Relaxed structures from a DFT study of 2H-MoTe2 (P63/mmc) with V on 2% of the Mo sites (2.6×10²⁰ cm⁻³); bulk layered crystal, periodic array of neutral dopants, at the undoped r2SCAN+rVV10 lattice

They can include metastable forms, forms that only their symmetry keeps from distorting, and reference structures, such as a clean host or a free molecule. Many lattices were held, and may come from another functional.

A doped cell (49 Mo, 100 Te and 1 V atoms, net moment 0.6 μB), relaxed in r2SCAN+rVV10 on the undoped crystal's lattice:
150
Lattice="0 0 -14.1809 8.8555 -15.3382 0 -8.8555 -15.3382 0" pbc="T T T"
Te 0 -26.603 -12.394
Te -1.771 -23.511 -12.439
Te 1.771 -23.511 -12.439
Te 0 -20.45 -12.431
Te -3.54 -20.45 -12.434
Te 3.54 -20.45 -12.434
Te -5.306 -17.387 -12.439
Te -1.771 -17.384 -12.431
Te 1.771 -17.384 -12.431
Te 5.306 -17.387 -12.439
Te -7.099 -14.307 -12.394
Te -3.535 -14.32 -12.439
Te 0 -14.318 -12.434
Te 3.535 -14.32 -12.439
Te 7.099 -14.307 -12.394
Te -1.772 -11.25 -12.43
Te 1.772 -11.25 -12.43
Te -5.313 -11.248 -12.434
Te 5.313 -11.248 -12.434
Te -3.544 -8.18 -12.43
Te 0 -8.18 -12.429
Te 3.544 -8.18 -12.43
Te -1.773 -5.111 -12.43
Te 1.773 -5.111 -12.43
Te 0 -2.045 -12.434
V 0 -28.631 -10.636
Mo -1.792 -25.535 -10.636
Mo 1.792 -25.535 -10.636
Mo -3.538 -22.491 -10.636
Mo 0 -22.497 -10.636
Mo 3.538 -22.491 -10.636
Mo -5.307 -19.428 -10.636
Mo -1.772 -19.429 -10.636
Mo 1.772 -19.429 -10.636
Mo 5.307 -19.428 -10.636
Mo -7.07 -16.393 -10.636
Mo -3.543 -16.36 -10.636
Mo 0 -16.36 -10.636
Mo 3.543 -16.36 -10.636
Mo 7.07 -16.393 -10.636
Mo -5.278 -13.29 -10.636
Mo -1.768 -13.299 -10.636
Mo 1.768 -13.299 -10.636
Mo 5.278 -13.29 -10.636
Mo -3.545 -10.227 -10.636
Mo 0 -10.228 -10.636
Mo 3.545 -10.227 -10.636
Mo -1.773 -7.156 -10.636
Mo 1.773 -7.156 -10.636
Mo 0 -4.087 -10.636
Te 0 -26.603 -8.877
Te -7.099 -14.307 -8.877
Te 7.099 -14.307 -8.877
Te -1.771 -23.511 -8.833
Te 1.771 -23.511 -8.833
Te 0 -20.45 -8.84
Te -3.54 -20.45 -8.837
Te 3.54 -20.45 -8.837
Te -5.306 -17.387 -8.833
Te -1.771 -17.384 -8.84
Te 1.771 -17.384 -8.84
Te 5.306 -17.387 -8.833
Te -3.535 -14.32 -8.833
Te 0 -14.318 -8.837
Te 3.535 -14.32 -8.833
Te -1.772 -11.25 -8.841
Te 1.772 -11.25 -8.841
Te -5.313 -11.248 -8.838
Te 5.313 -11.248 -8.838
Te -3.544 -8.18 -8.841
Te 0 -8.18 -8.842
Te 3.544 -8.18 -8.841
Te -1.773 -5.111 -8.841
Te 1.773 -5.111 -8.841
Te 0 -2.045 -8.838
Te 0 -28.631 -5.343
Te -1.77 -25.565 -5.343
Te 1.77 -25.565 -5.343
Te -3.543 -22.497 -5.341
Te 0 -22.497 -5.341
Te 3.543 -22.497 -5.341
Te -5.314 -19.429 -5.341
Te -1.771 -19.428 -5.342
Te 1.771 -19.428 -5.342
Te 5.314 -19.429 -5.341
Te -7.085 -16.36 -5.343
Te -3.543 -16.36 -5.341
Te 0 -16.361 -5.342
Te 3.543 -16.36 -5.341
Te 7.085 -16.36 -5.343
Te -5.315 -13.293 -5.343
Te -1.771 -13.292 -5.341
Te 1.771 -13.292 -5.341
Te 5.315 -13.293 -5.343
Te -3.542 -10.226 -5.342
Te 0 -10.225 -5.342
Te 3.542 -10.226 -5.342
Te -1.771 -7.158 -5.342
Te 1.771 -7.158 -5.342
Te 0 -4.09 -5.342
Mo 0 -26.587 -3.545
Mo -1.771 -23.52 -3.545
Mo 1.771 -23.52 -3.545
Mo -3.543 -20.451 -3.545
Mo 0 -20.45 -3.545
Mo 3.543 -20.451 -3.545
Mo -5.315 -17.383 -3.545
Mo -1.771 -17.384 -3.545
Mo 1.771 -17.384 -3.545
Mo 5.315 -17.383 -3.545
Mo -7.085 -14.315 -3.545
Mo -3.543 -14.315 -3.545
Mo 0 -14.315 -3.545
Mo 3.543 -14.315 -3.545
Mo 7.085 -14.315 -3.545
Mo -5.314 -11.248 -3.545
Mo -1.771 -11.247 -3.545
Mo 1.771 -11.247 -3.545
Mo 5.314 -11.248 -3.545
Mo -3.542 -8.18 -3.545
Mo 0 -8.18 -3.545
Mo 3.542 -8.18 -3.545
Mo -1.771 -5.113 -3.545
Mo 1.771 -5.113 -3.545
Mo 0 -2.045 -3.545
Te 0 -28.631 -1.747
Te -1.77 -25.565 -1.747
Te 1.77 -25.565 -1.747
Te -3.543 -22.497 -1.749
Te 0 -22.497 -1.749
Te 3.543 -22.497 -1.749
Te -5.314 -19.429 -1.749
Te -1.771 -19.428 -1.749
Te 1.771 -19.428 -1.749
Te 5.314 -19.429 -1.749
Te -7.085 -16.36 -1.747
Te -3.543 -16.36 -1.749
Te 0 -16.361 -1.749
Te 3.543 -16.36 -1.749
Te 7.085 -16.36 -1.747
Te -5.315 -13.293 -1.747
Te -1.771 -13.292 -1.749
Te 1.771 -13.292 -1.749
Te 5.315 -13.293 -1.747
Te -3.542 -10.226 -1.749
Te 0 -10.225 -1.748
Te 3.542 -10.226 -1.749
Te -1.771 -7.158 -1.748
Te 1.771 -7.158 -1.748
Te 0 -4.09 -1.749
